{"compound": "tetragonal LaVO4", "space_group": "I41/amd", "method": "DD-r2SCANH with spin-orbit coupling", "calculated band gap [eV]": 5.67, "expt.": "LaVO4 (P21/c): optical gap = 3.4 eV (roughly, from a Tauc plot that assumes an indirect gap, at room temperature, by diffuse reflectance, on a polycrystal)"}
{"compound": "Sr5W3O14", "space_group": "Aea2", "method": "HSE06 hybrid DFT", "calculated least direct gap [eV]": 4.07}
{"compound": "L10 PdZn", "method": "r2SCAN meta-GGA", "shear modulus [GPa]": 61, "Young's modulus [GPa]": 162}
{"compound": "Cs3BiO", "space_group": "Cm", "system": "(22-1)-oriented surface", "method": "r2SCAN+rVV10", "remark": "may be polar", "surface energy [J/m²]": 0.31}
{"compound": "NbMoN3", "space_group": "Cmcm", "method": "r2SCAN meta-GGA", "density [g/cm³]": 6.76, "cohesive energy [eV/atom]": 5.95, "states at Fermi level [per eV per atom]": 0.303}
{"compound": "PdPt4Ag5F2", "space_group": "P-3m1", "method": "r2SCAN meta-GGA", "volume [Å³ per atom]": 14.9}
{"compound": "Ni4Al3Si5", "space_group": "R3m", "system": "(10-17)-oriented surface, treated as non-magnetic", "method": "r2SCAN meta-GGA", "surface energy [J/m²]": 1.73}
{"compound": "barium pyroarsenate", "space_group": "Pnma", "method": "HSE06 hybrid DFT", "calculated least direct gap [eV]": 5.67, "density [g/cm³]": 4.48, "energy above competing phases [meV/atom]": -19}
{"compound": "IrCu2Zn", "space_group": "R3m", "system": "(0001)-oriented surface, sites: 1", "method": "RPA, on RPBE's structures", "adsorption energy of CO in the RPA [eV]": -0.69}
{"compound": "Ni4Zn2AlGe", "space_group": "P4/mmm", "method": "RPA on RPBE's orbitals, for r2SCAN's lowest face", "surface energy by the RPA [J/m²]": 1.56}
{"compound": "Zr3Co39Ga38", "space_group": "P4/m", "method": "r2SCAN meta-GGA", "energy of formation [eV per atom]": -0.19}
{"compound": "Ru3Nb5O16", "space_group": "P1", "method": "r2SCAN meta-GGA", "shear modulus [GPa]": 83, "Young's modulus [GPa]": 218}
{"compound": "TlDyS2", "space_group": "R-3m", "method": "HSE06 hybrid DFT", "remark": "4f levels left out", "calculated band gap [eV]": 2.07}
{"compound": "NiMnO3", "space_group": "Ibca", "method": "HSE06 hybrid DFT", "largest atomic moment [μB]": 2.65, "magnetisation [T]": 0.24, "lead of parallel spins over the best other order [meV per magnetic atom]": -21, "expt.": "NiMnO3 (R-3): ordered moment = 2.2 μB (for Mn, neutron diffraction); NiMnO3 (ilmenite, R-3): saturation magnetisation = 0.126 T (298 K)"}
{"compound": "PtZr8As4Te8", "space_group": "R-3m", "method": "r2SCAN meta-GGA", "shear modulus [GPa]": 36, "Young's modulus [GPa]": 91}
{"compound": "Sc6Se5S", "space_group": "C2/m", "method": "r2SCAN meta-GGA", "volume [Å³ per atom]": 20.1}
{"compound": "NaSc(CO3)2", "space_group": "R-3", "system": "(0001) surface", "method": "r2SCAN meta-GGA", "ionization potential [eV]": 5.45}
{"compound": "CuHg2Be2GaTe6", "space_group": "C2", "method": "HSE06 with spin-orbit coupling", "calculated band gap [eV]": 1.20}
{"compound": "Cu3CrS4", "space_group": "P-43m", "system": "(100)-oriented surface", "method": "r2SCAN meta-GGA", "surface energy [J/m²]": 0.52}
{"compound": "CaGeF6", "space_group": "R-3", "method": "r2SCAN meta-GGA", "volume [Å³ per atom]": 14.3}
{"compound": "Cu2WO4", "space_group": "C2/c", "method": "r2SCAN meta-GGA", "net moment [μB per atom]": 0.00}
{"compound": "Cu25As2Se10", "space_group": "P1", "method": "DFT (PBEsol)", "volume [Å³ per atom]": 15.7}
{"compound": "chalcopyrite lithium thioindate", "system": "Cd_In defect", "method": "the study of a defect (r2SCAN+rVV10, against HSE06's band edges)", "defect's formation energy in mid-gap, under the growth that favours it [eV]": 0.46}
{"compound": "Ag15AuB16O32", "space_group": "P1", "method": "r2SCANh", "net moment [μB per atom]": 0.00}
{"compound": "K2Ni7O14", "space_group": "R-3", "method": "r2SCAN+U+rVV10", "bulk modulus [GPa]": 69}
{"compound": "CaBiO2Cl", "space_group": "I4mm", "method": "r2SCAN+rVV10", "shear modulus [GPa]": 27, "Young's modulus [GPa]": 70}
{"compound": "LiHf3NiPd2AlSn2", "space_group": "Imm2", "method": "HSE06 hybrid DFT", "calculated band gap [eV]": 0.70}
{"compound": "Na7AsS2", "space_group": "Cmcm", "method": "HSE06+D3", "energy of formation [eV per atom]": -0.96}
{"compound": "Na2Ca3H2(PO4)2", "space_group": "P21/c", "method": "HSE06 hybrid DFT", "calculated least direct gap [eV]": 5.69}
{"compound": "LaIr3", "space_group": "R-3m", "method": "r2SCAN meta-GGA", "bulk modulus [GPa]": 197}
{"compound": "cesium peroxide", "space_group": "Immm", "method": "G0W0 with spin-orbit coupling", "calculated band gap [eV]": 3.95}
{"compound": "Ag2CdSiTe3S", "space_group": "Cm", "system": "(221)-oriented surface", "method": "r2SCAN+rVV10", "remark": "a learned potential puts a cut that couldn't be used 0.07 J/m² lower", "semilocal electron affinity [eV]": 4.34, "semilocal ionisation energy [eV]": 5.16}